Calculated properties

With r²SCAN, we obtain for CsCl-type CoSc (remark: without LO-TO splitting) a highest Γ-point phonon frequency of 229 1/cm.

Calculations on BLa3O9W (P6_3) with r²SCAN (remark: without LO-TO splitting) yield a highest Γ-point phonon frequency of 1286 1/cm.

With r²SCAN, we obtain for IrGa3 intermetallic (P4_2/mnm) (remark: has imaginary modes; without LO-TO splitting) a highest Γ-point phonon frequency of 304 1/cm.

With r2SCAN+U, we obtain for the lithium strontium iron fluoride LiSrFeF6 (P2_1/c) (remark: without LO-TO splitting) a highest Γ-point phonon frequency of 599 1/cm.

With r²SCAN, we obtain for the indium sulfide In2S3 (R-3) (remark: without LO-TO splitting) a highest Γ-point phonon frequency of 334 1/cm. When In2S3 (beta, I41/amd) is measured, the highest zone-centre phonon is 368 cm⁻¹ (300 K, Raman).

With r²SCAN, we obtain for IrF4 (Fdd2) (remark: without LO-TO splitting) a highest Γ-point phonon frequency of 683 1/cm.

Calculations on Ca4N2S (Cmcm) with r²SCAN (remark: without LO-TO splitting) yield a highest Γ-point phonon frequency of 522 1/cm.

With r2SCAN+U, we obtain for SrNi2F6 (P-31m) (remark: without LO-TO splitting) a highest Γ-point phonon frequency of 465 1/cm.

With r²SCAN, we obtain for o-PRuZr (remark: without LO-TO splitting) a highest Γ-point phonon frequency of 381 1/cm.

Calculations on C8H6CdCl2N4 (Cmcm) with r2SCAN+rVV10 (remark: has imaginary modes; without LO-TO splitting) yield a highest Γ-point phonon frequency of 3231 1/cm.

With r²SCAN, we obtain for BaMoO3(SeO3) (P21/c) (remark: without LO-TO splitting) a highest Γ-point phonon frequency of 914 1/cm.

With r2SCAN+rVV10, we obtain for the rubidium iron selenide RbFe2Se3 (Cmcm) (remark: without LO-TO splitting) a highest Γ-point phonon frequency of 315 1/cm.

With r2SCAN+rVV10, we obtain for the lithium cerium bromide Li2CeBr6 (P-31m) (remark: without LO-TO splitting) a highest Γ-point phonon frequency of 256 1/cm.

Calculations on MnBAsO (Pmc21) with r²SCAN (remark: has imaginary modes; without LO-TO splitting) yield a highest Γ-point phonon frequency of 1146 1/cm.

Calculations on Rb2AgNbS4 (Fddd) with r2SCAN+rVV10 (remark: without LO-TO splitting) yield a highest Γ-point phonon frequency of 443 1/cm.

Calculations on the barium strontium rhodium oxide Ba2SrRhO6 (Fm-3m) with r²SCAN (remark: has imaginary modes; without LO-TO splitting) yield a highest Γ-point phonon frequency of 743 1/cm.